Computed values

[HISS] CeIrGe3 [I4mm, tetragonal]: DOS within ~0.2 eV of E_F = 0.204 states/eV per atom, near-E_F spin polarization = -3.36 %, largest local spin magnetic moment μ_spin = 0.993 Bohr magnetons; vs experiment: ordered moment = 0.62 μB (for Ce, 1.5 K, powder neutron diffraction)
[r²SCAN+SOC] B2 MnPd [Pm-3m], -3% biaxial strain in the (111) plane (remark: not the ground state): DOS within ~0.2 eV of E_F = 0.491 states/eV per atom, largest local spin magnetic moment μ_spin = 4.065 Bohr magnetons, magnitude of the largest atomic orbital magnetic moment = 0.025 Bohr magnetons; vs experiment: unstrained MnPd (CuAuI type, P4/mmm): ordered moment = 4.4 μB (for Mn, 298 K, neutron diffraction)
[LAK] YSc2S3 [P-3m1, trigonal], -3% axial strain in the [11-20] direction: DOS within ~0.2 eV of E_F = 0.458 states/eV per atom
[r2SCAN] Au7Cu [Fmmm, orthorhombic]: DOS within ~0.2 eV of E_F = 0.266 states/eV per atom